Formula & Space group & System & Method & Computed smallest direct gap [eV] & expt. \\
\hline
PbK₄CTe & R3m, No. 160 & - & PBEsol+D3(BJ) & 1.118 & - \\
YNbO4 & P21 & at 3 GPa & GGA-PBEsol & 2.737 & YNbO4 (monoclinic fergusonite, C2/c) at ambient pressure: band gap = 4.55 eV (powder, UV-vis diffuse reflectance) \\